Q: What does r²SCAN give for Ge₃Mn₇O₂₀ [Cm]?
A: The K0 is 117 GPa.

Task: estimate the r²SCAN result for Mn₃SbSn [C2/m].
Answer: magnetic moment 0.0 μB per atom

Q: What does r²SCAN give for Ga₂MnNiRh₂ [Immm]?
A: The largest atom-resolved magnetic moment is 3.87 μ_B, the magnetisation μ0M is 0.73 T, the magnitude of the spin polarization at the Fermi level is 38 % and the energy of the lowest non-ferromagnetic order relative to the ferromagnetic state is 28 meV per magnetic atom.

Q: What does r²SCAN give for Co4N [Pm-3m]?
A: The magnetic moment is 1.4 μB per atom.

Q: What does r²SCAN+rVV10 give for Zn4S3Cl2 [I-4m2]?
A: The elastic shear modulus is 20 GPa and the E is 52 GPa.

Task: estimate the GGA-PBEsol result for GaLi₂Ni [F4̄3m].
Answer: cell volume per atom 12 Å^3/atom

Task: estimate the r²SCAN result for the AcSn₃ (331) surface [Pm3̄m].
Answer: surface energy γ 0.6 J/m2

Task: estimate the r²SCAN+rVV10 result for In₂P₂Pt₃ [R3̄m].
Answer: formation energy -0.4 eV atom⁻¹

Q: What does r²SCAN give for a neutral gallium-site vacancy (VGa) in GaRh₂Zn [Fm3̄m] (Ga-rich)?
A: The formation energy is 3.8 eV.

Task: estimate the r²SCAN result for RuZn₃ [Pm3̄m].
Answer: elastic shear modulus 68 GPa and E 179 GPa

Q: What does r²SCAN+rVV10 give for F₅KMg₂S₂Sr₂ [I4/mmm]?
A: The cell volume per atom is 16 Å^3/atom.

Task: estimate the r²SCAN result for a helium interstitial defect (Heᵢ) in antipolar orthorhombic zirconium dioxide (remark: in a cell of 24 atoms).
Answer: interstitial helium binding energy -1.20 eV and relaxation volume of one He interstitial 2.7 Å³

Q: What does HSE give for CdSnO₃ (cadmium metastannate) [R3c]?
A: The magnetic moment is 0.0 μB per atom.

Task: estimate the r²SCAN result for N₄Sc₃Zr [Pm3̄m].
Answer: formation energy -2.2 eV atom⁻¹

Q: What does r²SCAN give for the (001) surface of orthorhombic SiP2 [Pnma]?
A: The surface energy γ is 0.0 J/m2.

Q: What does r²SCAN+rVV10 give for ordered Ga₀.₂₅Al₀.₇₅N [Cm]?
A: The calculated band gap is 4.1 eV.
Measurements on Ga0.25Al0.75N (alloy, P63mc) find a band gap of 5.2 eV (film, doped, 295 K, photoluminescence).